Calculated properties

Crystal & Space group & Case & Functional & Remark & Theoretical electronic band gap [eV] & measured \\
\hline
InGaAl2P4 & P-42m & +0.8% uniaxial strain along [001] & HSE06 & - & 2.30 & - \\
galena (lead sulfide) & - & - & r2SCAN+rVV10 & - & 0.58 & band gap = 0.42 eV (300 K) \\
LaTi₂Si₂N & I4/mmm & lattice parameters set to LaRu₂Si₂N values & HSE06 & - & 0.00 & - \\
Sc4Ga3Si5 & Cm & - & HSE06 & - & 0.00 & - \\
InAl₂PAs₂ & Imm2 & under an applied pressure of 1 GPa & HSE06 & - & 2.19 & - \\
MnP-type NiSi & Pnma & +4.5% biaxial strain in the (001) plane, other dimensions held & HSE12s & doubtful: it relaxed to a cell whose proportions differ from the given one's by over 8% & 0.00 & unstrained NiSi (Pnma): band gap = 0 eV (a metal, no gap) \\
TiV₂Au & F-43m & lattice parameters set to TiV₂Ir values & HSE06 & - & 0.00 & - \\
Mg3Y6Al2In & Immm & - & HSEsol & - & 0.00 & - \\
Al2C3N6 & R-3c & - & M05-2X & - & 7.05 & - \\
Sc₂AlN₃ & Immm & under an applied pressure of 5 GPa & r2SCAN & - & 0.84 & - \\
HfSnS₄ & P-3m1 & - & HSE06+D3(BJ) & - & 1.91 & - \\
CdPb₃Se₂STe & Cm & lattice parameters set to CdHg₃Se₂STe values & HSE06 & - & 1.15 & - \\
VTa₂N₃ & R32 & - & MS-PBEl & - & 0.00 & - \\
Sb₄O₄SeS & Pm & - & DD-RSH-CAM & - & 3.17 & - \\
InSn & P-1 & - & HISS+SOC & - & 0.00 & InSn (phase not stated): band gap = 0 eV (a metal, no gap) \\
B5N4Sb & I-4 & - & HSE06 & - & 3.55 & - \\
Y2CoGa3 & Cm & on the lattice of Y2CoSn3 & LDA & - & 0.00 & - \\
chalcopyrite beryllium silicon nitride & - & - & HSE06 & - & 4.96 & - \\
KSc₂FeO₆ & R-3 & lattice parameters set to KLa₂FeO₆ values & TPSSh & - & 1.27 & - \\
GaAl₂As₃ & I-4m2 & lattice parameters set to GaAl₂P₃ values & DD-PBE0 & - & 1.71 & - \\
Ag₂Sc₂S₃Se & C2 & +1% (001) biaxial strain & HSE06 & - & 2.70 & - \\
cubic magnesium peroxide & - & under biaxial strain of -3% in the (001) plane, other dimensions fixed & GW (G₀W₀@HSE06) & - & 8.68 & MgO2 (Pa-3): optical gap = 4.41 eV (nanostructure, UV-Vis absorption) \\
Sr6Ca2N4Se & R3m & +1.6% biaxial strain in the (0001) plane & PBEsol & - & 0.35 & - \\
ordered In₀.₅Ga₀.₅Sb & Pmm2 & - & HSE12s+SOC & - & 0.00 & In0.5Ga0.5Sb (alloy, F-43m): band gap = 0.34 eV \\